Q: What does GGA-PBEsol give for Li3PS4 [#215]?
A: The lowest optical phonon at the zone centre (negative if imaginary) is 105.0 cm⁻¹.

Task: estimate the rSCAN result for K2Li2ZrTe4 [#21] (remark: doubtful: it includes the strain energy of another functional's geometry).
Answer: energy of formation -1.2 eV per atom

Task: estimate the HSE06+D3(BJ) result for TaPt2S3Se3 [#156] (-1.6% uniaxial strain along [1-100]).
Answer: density of states within about 0.2 eV of the Fermi level 0.191 states/eV per atom, energy relative to the unstrained cell 2.041 meV/atom and uniaxial stress, positive in tension -2.255 GPa

Task: estimate the GGA-PBEsol result for Hg4ZnS5 [#119] (+1% uniaxial strain along [100]).
Answer: lowest optical phonon at the zone centre (negative if imaginary) 22.09 cm⁻¹

Q: What does DFT-LDA give for WPtRu [#129] (on the lattice of WPtCu)?
A: The density of states within about 0.2 eV of the Fermi level is 0.806 states/eV per atom.

Task: estimate the DFT-LDA result for Ag2CuSbTe4 [#121] (remark: doubtful: it includes the strain energy of another functional's geometry).
Answer: energy of formation 0.1 eV per atom

Task: estimate the HSE result for NbPt2Cu [#123] (remark: without LO-TO splitting).
Answer: top optical phonon 193 cm⁻¹

Task: estimate the DFT-LDA result for AgPdO2 [#47] (on the lattice of AgCuO2).
Answer: density of states within about 0.2 eV of the Fermi level 0.368 states/eV per atom and mean Fermi velocity 3.452 10⁵ m/s

Q: What does r²SCAN give for BaNiO2 [#63] (+2.4% shear strain between [001] and [010])?
A: The lowest optical phonon at the zone centre (negative if imaginary) is 37.65 cm⁻¹.

Q: What does vdW-DF3-opt1 give for ferroelectric LiNbO3 [#161]?
A: The energy relative to the P4mm structure is -97.30 meV/atom.

Task: estimate the PET-OMat-S (machine-learned potential) result for Ca4MgTe5 [#71] (+2% biaxial strain in the (001) plane, other dimensions held).
Answer: energy relative to the unstrained cell 6.836 meV/atom and mean in-plane stress, positive in tension 1.659 GPa

Experiment gives unstrained CuGaO2 (rhombohedral delafossite, R-3m) a highest zone-centre phonon of 729 cm⁻¹ (Raman spectroscopy).
Task: estimate the HSE result for delafossite CuGaO2 [R-3m] (+1% biaxial strain in the (10-10) plane) (remark: without LO-TO splitting).
Answer: top optical phonon 710 cm⁻¹

Task: estimate the HISS result for Ca2Co2BSi [#12].
Answer: density of states within about 0.4 eV of the Fermi level 0.314 states/eV per atom

Task: estimate the MS2 result for LaCoH6 [#166] (-1.5% biaxial strain in the (0001) plane, other dimensions held).
Answer: energy relative to the unstrained cell 2.745 meV/atom and mean in-plane stress, positive in tension -3.383 GPa

Q: What does HSE give for RbKAgP [#11]?
A: The volume is 30 Å³ per atom.

Q: What does GLLB-SC give for B4P2AsSb [#115] (-4.5% uniaxial strain along [001], other dimensions held)?
A: The calculated band gap is 0.7 eV.

Q: What does HLE17 give for MgPb2SSe2 [#36]?
A: The calculated band gap is 2.0 eV.

Q: What does PBEsol+DMFT give for TaTiVSi6 [#42]?
A: The largest lasting moment of a d shell in the paramagnet is 0.179 μB, the largest instantaneous moment of a d shell is 1.847 μB and the mass enhancement of the quasiparticles is 1.109.

Q: What does RPA@r2SCAN give for PdAuCoSn2 [#156]?
A: The energy of formation is -0.2 eV per atom.

Q: What does rigid-ion Morse (force field) give for SrCu2O2 [I41/amd] (+2% uniaxial strain along [001]) (remark: doubtful: it relaxed to a cell whose proportions differ from the given one's by over 8%)?
A: The volume is 14 Å³ per atom.

Task: estimate the GGA-PBEsol result for NbRuP [#216] (remark: without LO-TO splitting).
Answer: top optical phonon 285 cm⁻¹

Task: estimate the r²SCAN result for CsRbCaBr4 [I4mm].
Answer: lowest optical phonon at the zone centre (negative if imaginary) 15.49 cm⁻¹, mean electronic relative permittivity 2.616, long-wavelength refractive index (mean over directions) 1.617 and birefringence (extraordinary less ordinary index) -0.002

Q: What does r²SCAN give for SrNbNO2 [I4cm] (+1% uniaxial strain along [110]) (remark: without LO-TO splitting)?
A: The top optical phonon is 929 cm⁻¹.

Task: estimate the rSCAN result for RbIrSe2 [P-3m1].
Answer: energy of formation -0.7 eV per atom